First-principles data

1. tetragonal NaAuRe2O8 [I-4]: hybrid DFT (HSE06) computed band gap 2.58 eV
2. rhombohedral Sc2InAlN4 [R3m], R3m atomic arrangement with 30% mixed pairs: DFT (r2SCAN) (remark: doubtful: it includes the strain energy of another functional's geometry) energy relative to the R-3m order with 40% unlike pairs -4.952 meV/atom
3. hexagonal Ba3SrNb2O9 [P63/mmc], +1.5% uniaxial strain parallel to [1-100]: HSE06@PBE computed smallest direct gap 5.309 eV
4. tetragonal TiO2 [P42/nmc], under 16 GPa pressure: PBEsol+U mean electron effective mass 0.80 m_e; vs measured: TiO2 (anatase, I41/amd) at ambient pressure: electron mass = 1 m_e (approximate)
5. rhombohedral NaLiTa2O6 [R32], +3% uniaxial strain parallel to [1-100]: DFT-PBE energy relative to the unstrained cell 6.773 meV/atom, uniaxial stress, positive in tension 6.125 GPa
6. trigonal Al2GaP3 [P3m1]: DFT-PBE formation energy -0.56 eV/atom
7. monoclinic ordered AlP0.5Sb0.5 [Cm]: DFT (LDA) density 4.507 g/cm³, mean distance to the nearest neighbour 2.496 Å, lattice constant a 5.819 Å, lattice constant b 5.080 Å, lattice constant c 5.842 Å, β of the conventional cell 118.1 °
8. C15 ScCo2: DFT-PBEsol volume 13.0 Å³/atom; vs measured: volume = 13.63 Å³/atom (diffraction)
9. Hf3ZrO8 [P-42m], -2.25% biaxial strain in the (001) plane: DFT-PBEsol computed band gap 4.52 eV
10. hawleyite (CdS): PBE+D3 volume 25.3 Å³/atom; vs measured: volume = 24.81 Å³/atom (diffraction)
11. monoclinic MgCd2ZnTe4 [Cm]: vdW-DF-C09 formation energy -0.41 eV/atom
12. tetragonal KBiHf2O6 [P4/mmm]: DFT (r2SCAN) elastic constant C33 383.8 GPa, elastic constant C44 75.87 GPa, Poisson's ratio (Hill average) 0.279, longitudinal speed of sound in a polycrystal 5.982 km/s, transverse speed of sound in a polycrystal 3.312 km/s, elastic Debye temperature 459.6 K